First-principles data

Within PBEsol, PtHfSi [Pnma] ((001)-plane biaxial strain: +3.6%) is found to have a cell volume per atom of 16 A^3/atom. When unstrained PtHfSi (Pnma) is measured, the volume is 15.91 Å³/atom (diffraction).

Within HSEsol, SrMgHfTiO6 [F-43m] (at 4 GPa) is found to have a calculated energy band gap of 3.1 eV.

Within optB88-vdW, NbTaCN [Cm] (-2.4% uniaxial deformation along [100]) is found to have an electronic density of states near the Fermi level (within about 0.2 eV) of 0.503 states/eV per atom, a Fermi velocity averaged over the Fermi surface of 3.428 10⁵ m/s, an E$_{strain}$ of 8.621 meV per atom and a longitudinal stress in uniaxial tension (+) or compression (−) of -10.35 GPa.

ordered Sn$_{0.25}$Ge$_{0.25}$Si$_{0.5}$Se$_{2}$ [Imm2] was studied in SevenNet-l3i5 (machine-learned potential), where its minimum optical phonon frequency ω$_{min}$ at the Γ point (imaginary modes negative) equals -132.4 cm⁻¹.